Calculated properties

NaSrAs (space group F-43m, cubic) / PBEsol+D3(BJ) / mean atomic volume: 29 A^3/atom [measured: NaSrAs (P-62m): volume = 27.04 Å³/atom (diffraction)]
Sc2Au4ZnGa (space group P4/mmm, tetragonal) / DFT-r2SCAN / theoretical bandgap energy: 0.0 eV
PbSiGe2 (space group C2/m) / DFT (LDA) / minimum optical phonon frequency ω_min at the Γ point (imaginary modes negative): 36.32 cm⁻¹
YNbSe4 (space group C2/c, monoclinic), +2% equibiaxial strain in (010) / DFT-PBEsol / density of states N(E) averaged over approximately E_F ± 0.4 eV: 0.168 states/eV per atom / strain energy per atom: 6.827 meV/atom / average of the two in-plane principal stresses (tension taken as positive): 2.259 GPa
Y2Sc2CAs2 (space group I4/mmm, tetragonal) / WC / density of states N(E) averaged over approximately E_F ± 0.2 eV: 0.862 states/eV per atom
TaNiSi4 (space group R-3m, rhombohedral) / DFT-PBEsol (remark: without LO-TO splitting) / highest Γ-point phonon frequency: 414 cm⁻¹
K4ZnSb2 (space group R-3m), -1% biaxial strain in the (10-10) plane / DFT-PBEsol (remark: doubtful) / average ε_∞: 5.308 / mean long-wavelength refractive index: 2.304
Cu3SbSe4 (space group P-43m, cubic) / DFT-HSE06 (remark: doubtful: it includes the strain energy of another functional's geometry) / heat of formation: -0.3 eV atom⁻¹ [measured: Cu3SbSe4 (I-42m): formation enthalpy = -178.6 kJ/mol, or -0.2314 eV/atom (298 K, EMF)]
SrCa3S4 (space group Cmmm, orthorhombic) / vdW-DF-cx / heat of formation: -2.3 eV atom⁻¹
Ag2ZnGeS2Te2 (space group Fmm2, orthorhombic) / PET-OMat-S (machine-learned potential) / bulk modulus B_0: 47 GPa
Mg3Ir2RhSn3 (space group P-62m, hexagonal) / PET-OMAD-S (machine-learned potential) / mean atomic volume: 18 A^3/atom
Ca2HfZrSbP3 (space group Pm, monoclinic) / DFT-PBEsol (remark: without LO-TO splitting) / highest Γ-point phonon frequency: 319 cm⁻¹
Zr2PdAl3 (space group R-3m), +3% uniaxial strain along [1-100] / r2SCAN+D3(BJ)-ATM / theoretical bandgap energy: 0.0 eV
BaPdS2O6 (space group C2/c, monoclinic) / DFT (LDA) (remark: doubtful: it includes the strain energy of another functional's geometry) / heat of formation: -1.8 eV atom⁻¹
Ta6PtAg (space group Pm-3, cubic) / DFT-PBEsol (remark: doubtful: the average over energy may be far from the value at the Fermi level itself, and can even change the other way) / density of states N(E) averaged over approximately E_F ± 0.2 eV: 1.113 states/eV per atom
rhombohedral LiNbO3 (space group R3c, rhombohedral), -1% equibiaxial strain in (11-20) / DFT-r2SCAN / mean atomic volume: 10 A^3/atom [measured: unstrained LiNbO3 (R3c): volume = 10.62 Å³/atom (diffraction)]
SnIn2Se2Te2 (space group R3m) / DFT-HSE06 / theoretical bandgap energy: 0.0 eV
Ca4AuCu (space group I422) / DFT-HSE06 / heat of formation: -0.3 eV atom⁻¹
As2Se3 (space group P-3m1, trigonal), +2.4% equibiaxial strain in (0001) / rev-vdW-DF2 / mean atomic volume: 25 A^3/atom [measured: unstrained As2Se3 (P21/c): volume = 25.93 Å³/atom (diffraction)]
Ca3AsFBr2 (space group P4/mmm, tetragonal) / DFT-PBEsol / bulk modulus B_0: 40 GPa
HgZn5Se6 (space group P3m1, trigonal) / DFT-HSE06 / theoretical direct gap E_g,dir: 1.290 eV
CuAgSi2N2O2 (space group Pm, monoclinic) / MACE-MPA-0 (machine-learned potential) / heat of formation: -1.3 eV atom⁻¹
CrC (space group Fm-3m), +0.8% biaxial strain in the (110) plane / DFT-r2SCAN / minimum optical phonon frequency ω_min at the Γ point (imaginary modes negative): 407.2 cm⁻¹
CsK2CeCl6 (space group R3, rhombohedral) / DFT-PBEsol / maximum spin magnetic moment on a single atom: 0.975 Bohr magnetons